DFT results

Compound; Symmetry; System; Method; Remark; Result; observed
Mn3Zn2Al; P4/mmm; -; MACE-MPA-0 (machine-learned potential); -; V/N 13 Å³/atom; -
wurtzite AlP; P63mc; neutral P-on-Al antisite, 36-atom cell, P-rich; LDA; doubtful: it includes the strain energy of another functional's geometry; ΔEf 1.6 eV; -
ordered Hf0.5Zr0.5O2; -; (010) thin film, ~7 Å thick ({100} of the parent tetragonal lattice); PBEsol; -; "a-axis length 3.569 angstrom; length of lattice vector b 10.31 angstrom; avg. NN distance rNN 2.009 angstrom; vertical distance between the top and bottom atoms 5.694 angstrom"; -
wurtzite InN; -; -; revPBE+D3(BJ); doubtful: it includes the strain energy of another functional's geometry; formation energy per atom 0.0 eV/atom; formation enthalpy = -4.8 kcal/mol (298 K)
ordered SrZr0.5Ti0.5O3; No. 87; (100) surface, 11.2 Å thick film; PBEsol; -; E_vac − E_CBM 3.1 eV; -
fcc Rh; -; (311) surface, 11.4 Å thick film; PET-MAD-S 1.6 (machine-learned potential); -; surface energy σ 2.6 J/m²; -
B2CTe; No. 156; 2D slab, layer count 3; PBE+rVV10L; doubtful: differences from other cells or methods may come from unequal k-meshes, smearings or other settings; density of states within about 0.2 eV of the Fermi energy 0.265 states/eV per atom; -
cuprite Cu2O; -; (111) surface, 4.9 Å thick film; PBEsol; -; E_vac − E_CBM 4.4 eV; Cu2O (cuprite, Pn-3m): electron affinity = 3.1 eV (300 K, approximate)
In2NP; Pmc21; -; PBE; -; "a-axis length 3.881 angstrom; length of lattice vector b 6.743 angstrom; lattice constant c 6.345 angstrom; mass density 5.492 g/cm3; avg. NN distance rNN 2.298 angstrom; mean bond length at the In site for 2-fold coordination 2.229 angstrom"; -
Ti3Nb; I4/mmm; (100) surface, 5.9 Å film; PBEsol; -; E_vac − EF 4.1 eV; -
Rb2TeSe4; No. 12; -; PBEsol; doubtful; "ε∞ (isotropic average) 9.182; n_avg (long-wavelength limit, mean over directions) 3.030"; -
NbTiO4; No. 119; (100) surface, 7.8 Å thick film; PBEsol; -; E_vac − EF 3.8 eV; -
ordered TaAs0.75P0.25; No. 5; Vac_Ta^{0} center (site 1 of 3), 32-atom cell, μi = μi(pure element); PBEsol; doubtful: it includes the strain energy of another functional's geometry; ΔEf 3.6 eV; -
C40 VSi2; No. 180; (0001) surface, 8.4 Å thick film; LDA; doubtful; E_vac − EF 4.6 eV; VSi2 (P6222): work function = 3.2 eV (298 K)
tetragonal Fe2B; -; -; r2SCAN; -; "density of states within about 0.4 eV of the Fermi energy 0.468 states/eV per atom; spin polarisation in the vicinity of the Fermi level -45.50 %; highest spin moment of any atom 2.449 μB"; ordered moment = 1.9 μB (tetragonal CuAl2-type, for Fe)
Pd3P2S8; No. 164; 2D slab, layer count 3; HSE06@PBE; -; computed energy band gap 2.6 eV; Pd3P2S8 (P-3m1): optical gap = 2.57 eV (nanostructure, 2 layers, UV-Vis absorption onset)
ordered Mg0.5Zn0.5GeO3; No. 146; Vac_Zn^{0} center, calculated in a cell of 40 atoms; PBEsol; -; "computed width of the largest electronic gap close to EF 3.131 eV; computed energy gap between occupied and unoccupied states 0.000 eV"; -
Na2Au; No. 140; -; PBE; -; V/N 26 Å³/atom; volume = 25.31 Å³/atom (diffraction)
CsRb4Ca2As3; No. 139; Vac_As^{0} center (4-fold site), 30-atom cell, μi = μi(pure element); SevenNet-0 (machine-learned potential); -; ΔEf 2.6 eV; -
Zn4S3Se; Pm; Ga substituting for Zn (site 3 of 4), 25% Ga; PBE; -; "a-axis length 6.357 angstrom; length of lattice vector b 4.009 angstrom; lattice constant c 6.955 angstrom; avg. dopant–NN distance (4 neighbors) 2.519 angstrom; volumetric strain based on volume per atom 5.377 %"; -
ordered Zr0.25Ti0.75O2; No. 65; (010) surface, 10.0 Å thick film; MACE-MPA-0 (machine-learned potential); -; surface energy σ 0.7 J/m²; -
VTiO4; Cmmm; (100) surface, 6.5 Å film; PBE; -; surface energy σ 0.2 J/m²; -
InGaS3; No. 161; -; r2SCAN; -; computed energy band gap 0.8 eV; InGaS3 (P61): band gap = 2.73 eV (imaging spectroscopic ellipsometry)
ordered ZnSe0.25Te0.75; No. 38; Ga_Zn center (next to 1 Se and 3 Te), doped with 12.5% gallium; PBE; -; "computed width of the largest electronic gap close to EF 0.296 eV; computed energy gap between occupied and unoccupied states 0.000 eV"; -
CaAu5; F-43m; neutral Au vacancy (16-fold site), 24-atom cell; PBEsol; -; density of states within about 0.4 eV of the Fermi energy 0.295 states/eV per atom; -
NbCrN; No. 129; (100) surface, 4.5 Å thick film; r2SCAN; doubtful: it includes the strain energy of another functional's geometry; surface energy σ 3.3 J/m²; -
V3S4; P63/m; (0001) surface, 6.4 Å film; vdW-DF; doubtful: it includes the strain energy of another functional's geometry; surface energy σ 0.9 J/m²; -
rutile VO2; -; (001) surface, 5.7 Å thick film; PBE; -; "density of states within about 0.2 eV of the Fermi energy 0.502 states/eV per atom; spin polarisation in the vicinity of the Fermi level 99.22 %; highest spin moment of any atom 0.836 μB"; -
PtNi3Si4; No. 146; Ge_Si center (next to 6 Ni, 1 Pt and 6 Si), doped with 25% germanium; LDA; -; density of states within about 0.4 eV of the Fermi energy 0.387 states/eV per atom; -
ScInGaAlSe6; No. 146; -; PET-OMAD-S (machine-learned potential); -; "isotropic shear modulus μ (Hill approximation) 23.15 GPa; Hill-averaged Young's modulus 62.56 GPa; elastic stiffness constant C11 111.1 GPa; elastic stiffness constant C12 54.09 GPa; elastic stiffness constant C13 48.52 GPa; elastic stiffness constant C33 106.5 GPa"; -
HfPdSi; -; (001) thin film, approximately 11 Å thick; LDA; -; E_vac − EF 3.8 eV; -
Cu4Bi3SbS8; No. 6; -; r2SCAN; -; conduction-band effective mass 0.50 m_e; -